First-principles data

crystal	symmetry	system	method	remark	result	measured
WIrCoCu	F-43m	at 6 GPa	DFT-PBEsol	-	cell parameter a 5.891 angstrom; density 16.20 g/cm³; average nearest-neighbor distance 2.551 angstrom; smallest first-neighbour distance of iridium 2.551 angstrom; maximum distance from Ir to its first-shell neighbors 2.551 angstrom; relative volume change -1.997 %	-
Ta4Mo	I4/m	-	DFT-r2SCAN	-	cell parameter a 7.364 angstrom; lattice parameter c 3.244 angstrom; density 15.48 g/cm³; average nearest-neighbor distance 2.769 angstrom	-
Mo2Ru7Co3	Pm	-	DFT-r2SCAN	-	cell parameter a 4.616 angstrom; b 2.699 angstrom; lattice parameter c 12.65 angstrom; density 11.34 g/cm³; average nearest-neighbor distance 2.586 angstrom; angle β between the conventional lattice vectors a and c 90.20 deg	-
Fe5Co2Ni	I4/mmm	-	DFT-PBEsol	-	cell parameter a 5.612 angstrom; lattice parameter c 5.603 angstrom; density 8.577 g/cm³; average nearest-neighbor distance 2.429 angstrom	-
MgZn6S6Se	R3m	ε_biax = -1% in the (0001) plane	DFT-r2SCAN	-	cell parameter a 3.824 angstrom; lattice parameter c 66.77 angstrom; density 4.054 g/cm³; average nearest-neighbor distance 2.339 angstrom; smallest first-neighbour distance of sulfur 2.319 angstrom; maximum distance from S to its first-shell neighbors 2.450 angstrom	-
TiNi6Sb	P4/mmm	-	DFT-r2SCAN	-	cell parameter a 3.645 angstrom; lattice parameter c 7.224 angstrom; density 9.028 g/cm³; average nearest-neighbor distance 2.532 angstrom	-
TiTaRu2Al4	P4mm	-	DFT-r2SCAN	-	cell parameter a 4.103 angstrom; lattice parameter c 7.419 angstrom; density 7.165 g/cm³; average nearest-neighbor distance 2.671 angstrom	-
V9Nb2	C2/m	at 9 GPa	DFT-r2SCAN	-	cell parameter a 14.15 angstrom; b 4.211 angstrom; lattice parameter c 5.012 angstrom; density 7.167 g/cm³; average nearest-neighbor distance 2.551 angstrom; smallest first-neighbour distance of niobium 2.613 angstrom	-
ordered Y3Sc0.5In0.5N4	C2/m	ε_biax = +2% in the (001) plane	DFT-r2SCAN	-	cell parameter a 22.69 angstrom; b 3.484 angstrom; lattice parameter c 5.863 angstrom; density 5.794 g/cm³; average nearest-neighbor distance 2.403 angstrom; smallest first-neighbour distance of scandium 2.335 angstrom	-
Fe2Co3Pt	P-3m1	-2.4% [0001] uniaxial strain	DFT-PBEsol	-	cell parameter a 4.027 angstrom; lattice parameter c 4.891 angstrom; density 11.69 g/cm³; average nearest-neighbor distance 2.372 angstrom; smallest first-neighbour distance of cobalt 2.335 angstrom; maximum distance from Co to its first-shell neighbors 2.707 angstrom	-
HfPdSi	Pnma	ε_biax = -1.5% in the (001) plane	DFT-r2SCAN	-	cell parameter a 6.465 angstrom; b 3.812 angstrom; lattice parameter c 7.638 angstrom; density 11.04 g/cm³; average nearest-neighbor distance 2.546 angstrom; smallest first-neighbour distance of palladium 2.470 angstrom	HfPdSi (Pnma): a = 6.57, b = 3.874, c = 7.565 Å (diffraction, on the paper's own axes)
TiSnTaS6	R3	ε_biax = +1.6% in the (0001) plane	r2SCAN+D3(BJ)	-	cell parameter a 6.288 angstrom; lattice parameter c 17.11 angstrom; density 4.590 g/cm³; average nearest-neighbor distance 2.427 angstrom; smallest first-neighbour distance of sulfur 2.403 angstrom; maximum distance from S to its first-shell neighbors 2.629 angstrom	-
Ba2CaReO6	I4/m	-	DFT-PBEsol	doubtful: the cell's symmetry or starting geometry may have kept it from a lower structure	cell parameter a 5.878 angstrom; lattice parameter c 8.314 angstrom; average nearest-neighbor distance 2.145 angstrom	a = 5.896, c = 8.375 Å (diffraction)
TiSn2PtSe8	Cm	-	r2SCAN+rVV10	-	cell parameter a 24.41 angstrom; b 3.746 angstrom; lattice parameter c 6.558 angstrom; density 6.393 g/cm³; average nearest-neighbor distance 2.578 angstrom; angle β between the conventional lattice vectors a and c 105.6 deg	-
Ca4Cu2S5O	C2/m	-	DFT-PBEsol	-	cell parameter a 5.704 angstrom; b 14.03 angstrom; lattice parameter c 5.700 angstrom; density 3.412 g/cm³; average nearest-neighbor distance 2.313 angstrom; angle β between the conventional lattice vectors a and c 98.30 deg	-
Ni3AgSn2Sb	Cm	ε_biax = +3% in the (100) plane	DFT-r2SCAN	-	cell parameter a 11.73 angstrom; b 4.247 angstrom; lattice parameter c 5.205 angstrom; density 8.638 g/cm³; average nearest-neighbor distance 2.555 angstrom; smallest first-neighbour distance of nickel 2.509 angstrom	-